Simulation summary

CuAu-ordered GaAlAs2 [P-4m2] / AM05 / theoretical band-gap energy 1.0 eV
ScAlN2 [P3m1] / WC / theoretical band-gap energy 3.2 eV
sphalerite zinc telluride, pressurized to 1 GPa / revPBE / theoretical band-gap energy 1.6 eV; vs observed: ZnTe (zincblende, F-43m) at ambient pressure: band gap = 2.28 eV (300 K)
InAl2P3 [P3m1, trigonal], in the unit cell of GaAl2P3 / HSE06@PBE / theoretical band-gap energy 1.7 eV
CsAu [Pm-3m], +2.4% biaxial strain in the (110) plane, other dimensions held / HSE06@PBE / theoretical band-gap energy 1.1 eV; vs observed: unstrained CsAu (Pm-3m): optical gap = 2.6 eV (optical absorption)
B2AsSb [P-4m2, tetragonal], under biaxial strain of +3.6% in the (001) plane / PW91 / theoretical band-gap energy 0.3 eV
wurtzite silicon carbide / r2SCAN+D4 / theoretical band-gap energy 2.6 eV; vs observed: band gap = 3.3 eV (2H)
marcasite-type ruthenium diphosphide [Pnnm, orthorhombic] / GW (G₀W₀@PBEsol) / theoretical band-gap energy 0.7 eV; vs observed: band gap = 1.0 eV (powder, 300 K, handbook value)